Calculated properties

| compound | space group | system | experimental value | method | remark | highest-frequency Γ mode without LO–TO splitting [cm-1] |
|---|---|---|---|---|---|---|
| ordered Cd0.5Zn0.5PbAs2 | I-4, tetragonal | - | - | PET-OMAD-S (machine-learned potential) | without LO-TO splitting | 223 |
| Ruddlesden-Popper Sr2TiO4 | I4/mmm | +1.5% shear strain between [001] and [110] | unstrained Sr2TiO4 (I4/mmm): highest zone-centre phonon = 578 cm⁻¹ (powder, Raman) | r2SCAN meta-GGA | without LO-TO splitting | 563 |
| AsAuSr2 | Fm-3m, cubic | same cell size and shape as Ba2AuAs | - | HSE06 hybrid DFT | without LO-TO splitting | 103 |
| CaAgZnSi2 | I-4m2 | +3% biaxial strain in the (001) plane | - | PET-OMat-S (machine-learned potential) | without LO-TO splitting | 433 |
| CdNbPt2 | P4/mmm, tetragonal | - | - | r2SCAN meta-GGA | without LO-TO splitting | 226 |
| In2Pt | Fm-3m, cubic | biaxially strained by -1.2% in the (111) plane | - | DFT-LDA | without LO-TO splitting | 154 |
| La2MgY | Fm-3m, cubic | - | - | HSE06 hybrid DFT | without LO-TO splitting | 178 |
| Cd3Hg3S4Se2 | Cm, monoclinic | - | - | HSE06 hybrid DFT | without LO-TO splitting | 282 |